First-principles data

Task: estimate the HSE result for MgGaF₅ (No. 15).
Answer: computed smallest direct gap 7.775 eV and hole mass (harmonic mean over directions) 3.631 m_e

Task: estimate the GGA-PBEsol result for C13H11Br2N2Sb (Cm) (+2% biaxial strain in the (001) plane, other dimensions held).
Answer: computed smallest direct gap 1.983 eV

Q: What does GW (G₀W₀@r2SCAN) give for BaLa2O4 (Cmcm)?
A: The computed smallest direct gap is 3.956 eV.

Task: estimate the HSE result for spinel silver orthomolybdate.
Answer: computed smallest direct gap 3.650 eV
Experiment gives it an optical gap of 3.38 eV (the highest of five samples, the lowest being 3.30 eV, at an unstated temperature, by diffuse reflectance, on a powder).

Q: What does GW (G₀W₀@r2SCAN) give for C18H10S4 (P-1)?
A: The computed smallest direct gap is 2.334 eV.

Task: estimate the HSE result for n = 3 Ruddlesden–Popper Sr₄Ti₃O₁₀.
Answer: computed smallest direct gap 3.668 eV

Q: What does vdW-DF-C09 give for ordered Mg₀.₂Cd₀.₈S₀.₂Se₀.₈ (No. 160)?
A: The computed smallest direct gap is 0.865 eV.

Task: estimate the HSE result for Mg₂LaTaO₆ (No. 12).
Answer: computed smallest direct gap 4.717 eV

Q: What does HSE give for Ca₃BeN₂O (No. 123)?
A: The computed smallest direct gap is 2.370 eV, the hole mass (harmonic mean over directions) is 0.727 m_e, the shear modulus (Hill average) is 49.43 GPa, the Young's modulus (Hill average) is 127.0 GPa, the elastic constant C11 is 193.0 GPa and the elastic constant C12 is 38.79 GPa.

Task: estimate the LDA result for GaPbIO₆ (No. 149).
Answer: computed smallest direct gap 1.253 eV

Q: What does r²SCAN give for SnPbTi₂O₆ (No. 38)?
A: The computed smallest direct gap is 1.855 eV.

Q: What does GW (G₀W₀@r2SCAN) give for δ-oxovanadium(V) phosphate (+2% [001] uniaxial strain, lateral dimensions fixed)?
A: The computed smallest direct gap is 3.828 eV.